Simulation summary

1. LuCu2Tl in Fm-3m: PET-OMAD-S (machine-learned potential) longitudinal speed of sound in a polycrystal 3.283 km/s, transverse speed of sound in a polycrystal 1.593 km/s, elastic Debye temperature 206.0 K
2. monoclinic Al3As2P in Cm: GFN1-xTB (tight binding) longitudinal speed of sound in a polycrystal 5.736 km/s, transverse speed of sound in a polycrystal 3.068 km/s, elastic Debye temperature 366.9 K
3. cubic PtSiZr in F-43m: PET-OMat-S+D3(BJ) (machine-learned potential) longitudinal speed of sound in a polycrystal 5.139 km/s, transverse speed of sound in a polycrystal 2.648 km/s, elastic Debye temperature 333.1 K
4. cubic P4ScY3 in Pm-3m: r²SCAN longitudinal speed of sound in a polycrystal 6.578 km/s, transverse speed of sound in a polycrystal 3.966 km/s, elastic Debye temperature 466.1 K
5. Cs2MoCdF6 in Fm-3m: r²SCAN (remark: doubtful) longitudinal speed of sound in a polycrystal 3.545 km/s, transverse speed of sound in a polycrystal 1.761 km/s, elastic Debye temperature 219.7 K
6. Mo4AlSe8 in F-43m: MACE-MPA-0 (machine-learned potential) longitudinal speed of sound in a polycrystal 4.530 km/s, transverse speed of sound in a polycrystal 2.387 km/s, elastic Debye temperature 288.8 K
7. cubic Cd4O8SiSn in F-43m: MACE-MPA-0 (machine-learned potential) longitudinal speed of sound in a polycrystal 5.135 km/s, transverse speed of sound in a polycrystal 2.327 km/s, elastic Debye temperature 329.9 K
8. cubic InPt3 in Pm-3m, on the lattice of Pt3Ag: MACE-MPA-0 (machine-learned potential) longitudinal speed of sound in a polycrystal 4.220 km/s, transverse speed of sound in a polycrystal 1.925 km/s, elastic Debye temperature 257.0 K [measured: unstrained InPt3 (Cu3Au type, Pm-3m): Debye temperature 272 K (calorimetric, extrapolated to 0 K)]
9. naquite (iron monosilicide): PET-MAD-S 1.6 (machine-learned potential) longitudinal speed of sound in a polycrystal 7.787 km/s, transverse speed of sound in a polycrystal 4.537 km/s, elastic Debye temperature 679.8 K [measured: Debye temperature 520 K]
10. hexagonal indium phosphide (InP) in P-6m2: GGA-PBE longitudinal speed of sound in a polycrystal 4.092 km/s, transverse speed of sound in a polycrystal 1.974 km/s, elastic Debye temperature 235.4 K [measured: InP (F-43m): transverse speed of sound 3.1 km/s; InP (zincblende, F-43m): longitudinal speed of sound 5.13 km/s (300 K), Debye temperature 321 K (300 K)]
11. orthorhombic Al5InP6 in Pmm2: r²SCAN longitudinal speed of sound in a polycrystal 7.306 km/s, transverse speed of sound in a polycrystal 4.132 km/s, elastic Debye temperature 493.4 K
12. rock-salt NaBr in Fm-3m: MACE-MPA-0 (machine-learned potential) longitudinal speed of sound in a polycrystal 3.305 km/s, transverse speed of sound in a polycrystal 1.916 km/s, elastic Debye temperature 209.5 K [measured: longitudinal speed of sound 3.33 km/s (rock salt, 300 K, Hill average of single-crystal elastic constants, ultrasonic pulse), transverse speed of sound 1.928 km/s (rock salt, 298 K, Hill average of single-crystal elastic constants, ultrasonic pulse), Debye temperature 224.6 K (from elastic constants, ultrasonic elastic constants at low temperature)]
13. rock-salt InN in Fm-3m: GGA-PBE longitudinal speed of sound in a polycrystal 5.889 km/s, transverse speed of sound in a polycrystal 3.398 km/s, elastic Debye temperature 477.0 K [measured: InN (wurtzite, P63mc): Debye temperature 660 K (calorimetric, calorimetry)]
14. cubic GePtZr in F-43m: PET-OMat-S+D3(BJ) (machine-learned potential) longitudinal speed of sound in a polycrystal 4.915 km/s, transverse speed of sound in a polycrystal 2.452 km/s, elastic Debye temperature 305.1 K
15. cubic strontium plumbate (SrPbO3) in Pm-3m: r²SCAN longitudinal speed of sound in a polycrystal 5.408 km/s, transverse speed of sound in a polycrystal 3.014 km/s, elastic Debye temperature 403.1 K
16. face-centered cubic nickel: PET-OMat-S (machine-learned potential) longitudinal speed of sound in a polycrystal 6.045 km/s, transverse speed of sound in a polycrystal 3.207 km/s, elastic Debye temperature 483.3 K [measured: longitudinal speed of sound 5810 m/s (fcc, 293 K), transverse speed of sound 2990 m/s (polycrystal, unmagnetized), Debye temperature 450 K (low-temperature value)]
17. skutterudite Os4Sb12Sr: PET-OMAD-S (machine-learned potential) longitudinal speed of sound in a polycrystal 3.979 km/s, transverse speed of sound in a polycrystal 2.130 km/s, elastic Debye temperature 246.0 K
18. B4P2AsSb in Pmm2: GFN1-xTB (tight binding) longitudinal speed of sound in a polycrystal 7.999 km/s, transverse speed of sound in a polycrystal 4.957 km/s, elastic Debye temperature 687.0 K
19. delta-tantalum nitride: CHGNet 0.3.0 (machine-learned potential) longitudinal speed of sound in a polycrystal 4.547 km/s, transverse speed of sound in a polycrystal 0.824 km/s, elastic Debye temperature 126.7 K
20. cubic Pt2Th in Fd-3m: MACE-MPA-0 (machine-learned potential) longitudinal speed of sound in a polycrystal 3.622 km/s, transverse speed of sound in a polycrystal 1.523 km/s, elastic Debye temperature 189.0 K
21. rock-salt SnTe in Fm-3m: LDA longitudinal speed of sound in a polycrystal 3.744 km/s, transverse speed of sound in a polycrystal 2.207 km/s, elastic Debye temperature 233.5 K [measured: longitudinal speed of sound 3005 m/s, transverse speed of sound 1750 m/s (ultrasonic pulse echo), Debye temperature 139 K (high-temperature constant value)]
22. Ag3Ni in Pm-3m: EAM (force field) longitudinal speed of sound in a polycrystal 4.155 km/s, transverse speed of sound in a polycrystal 2.019 km/s, elastic Debye temperature 268.9 K
23. CsCl-type cobalt aluminide: EAM (force field) longitudinal speed of sound in a polycrystal 5.613 km/s, transverse speed of sound in a polycrystal 2.358 km/s, elastic Debye temperature 337.1 K [measured: Debye temperature 630 K (calorimetric, adiabatic low-temperature calorimetry)]
24. full-Heusler AlFe2Ta in Fm-3m: MACE-MPA-0 (machine-learned potential) longitudinal speed of sound in a polycrystal 6.373 km/s, transverse speed of sound in a polycrystal 3.466 km/s, elastic Debye temperature 490.5 K
25. FeCo in Pm-3m, on the lattice of TiCo: PET-OMat-S (machine-learned potential) longitudinal speed of sound in a polycrystal 5.427 km/s, transverse speed of sound in a polycrystal 2.775 km/s, elastic Debye temperature 391.0 K
26. rock-salt SnSe in Fm-3m: GGA-PBEsol longitudinal speed of sound in a polycrystal 4.000 km/s, transverse speed of sound in a polycrystal 2.286 km/s, elastic Debye temperature 254.3 K [measured: SnSe (Pnma): transverse speed of sound 1250 m/s, or 1.25 km/s (ultrasonic pulse echo); SnSe (orthorhombic Pnma): Debye temperature 206 K (single crystal, calorimetric, heat capacity); SnSe (α, Pnma): longitudinal speed of sound 2717 m/s]
27. orthorhombic Al3As3In2P2 in Imm2: GGA-PBEsol longitudinal speed of sound in a polycrystal 5.324 km/s, transverse speed of sound in a polycrystal 2.930 km/s, elastic Debye temperature 338.0 K
28. tetragonal Al2As3Ga in I-4m2: GGA-PBEsol longitudinal speed of sound in a polycrystal 5.454 km/s, transverse speed of sound in a polycrystal 3.101 km/s, elastic Debye temperature 361.7 K
29. BaSnSO6 in F-43m: LDA longitudinal speed of sound in a polycrystal 6.973 km/s, transverse speed of sound in a polycrystal 4.100 km/s, elastic Debye temperature 587.7 K
30. L12 In3Sc: SevenNet-l3i5 (machine-learned potential) longitudinal speed of sound in a polycrystal 3.321 km/s, transverse speed of sound in a polycrystal 1.397 km/s, elastic Debye temperature 164.6 K
31. cubic scandium monocarbide (ScC) in Fm-3m, on the lattice of NbC: PET-MAD-S 1.6 (machine-learned potential) longitudinal speed of sound in a polycrystal 9.108 km/s, transverse speed of sound in a polycrystal 4.627 km/s, elastic Debye temperature 686.1 K
32. cubic Ga4MgO8Zn in F-43m, on the lattice of MgZnAl4O8: SevenNet-l3i5 (machine-learned potential) longitudinal speed of sound in a polycrystal 7.641 km/s, transverse speed of sound in a polycrystal 3.389 km/s, elastic Debye temperature 532.8 K